Computed values

Formula & Symmetry & Case & Method & Remark & Result & expt. \\
\hline
RbAuC2 & P4/mmm, no. 123 & - & DFT-PBEsol & - & ε∞ (isotropic average) 4.071; directionally averaged long-wavelength refractive index 2.018; birefringence n∥ − n⊥ relative to the optic axis 0.926 & - \\
ordered In0.25Ga0.75N & P-43m, no. 215 & [110] axis strained uniaxially by +2% & hybrid DFT (HSE06) & - & calculated bandgap energy 2.03 eV & In0.25Ga0.75N (alloy, P63mc): band gap 2.55 eV (film, 105 nm, 295 K, optical transmission) \\
Ge3Ga3Sb3SeS2 & P31m, no. 157 & [11-20] axis strained uniaxially by +1% & MACE-MPA-0+D3(BJ) (machine-learned potential) & - & E_strain 0.297 meV per atom; tension-positive uniaxial stress 0.359 GPa & - \\
Sc2AuIn & P4/mmm & at 0.5 GPa & DFT (r2SCAN) & - & volume strain εV -0.552 % & - \\
VGeO4 & I-4 & -3% uniaxial strain along [001] & DFT (r2SCAN) & - & largest atomic spin magnetic moment 0.797 μB; E_strain 2.046 meV per atom; tension-positive uniaxial stress -1.169 GPa & - \\
RbKAuP & Ama2, no. 40 & - & DFT-PBEsol & - & volume per atom 28.8 Å^3/atom & - \\
SrZnWO5 & C2/c, no. 15 & - & HISS & doubtful & electron effective mass m* 1.35 m0 & - \\
MgInBr2Cl & P4/mmm, no. 123 & - & hybrid DFT (HSE06) & doubtful: it includes the strain energy of another functional's geometry & energy relative to the composition-weighted average of MgInCl3 and MgInBr3 in their Pm-3m forms -4.157 meV per atom & - \\
ordered AgTe0.5S0.5 & Cmc21, no. 36 & - & PET-OMAD-S (machine-learned potential) & - & formation energy per atom 0.01 eV atom⁻¹ & - \\
ordered Ti0.5Hf0.5Ga0.5Al0.5 & Pmmm, no. 47 & at the lattice parameters of TiNbGaAl & HISS & - & calculated bandgap energy 0.00 eV & - \\
ScYPt2 & P4/mmm, no. 123 & - & r2SCAN+SOC & - & volume per atom 19.3 Å^3/atom & - \\
K3Cu3As2 & R-3m & - & DFT-PBEsol & - & volume per atom 23.7 Å^3/atom & - \\